## NiO in R$\bar{3}$m
LDA+U results
net moment: 0.00 μB/atom

## HfFePt$_{2}$ in P4/mmm
HISS results
net moment: 0.68 μB/atom

## Ba$_{3}$Fe$_{2}$PbSe$_{9}$ in P$\bar{3}$m1
LDA results
net moment: 0.38 μB/atom

## MnB in Cmcm
LDA results
net moment: 0.85 μB/atom
experimental value: saturation moment per atom 0.77 μB (10 K, vibrating-sample magnetometry)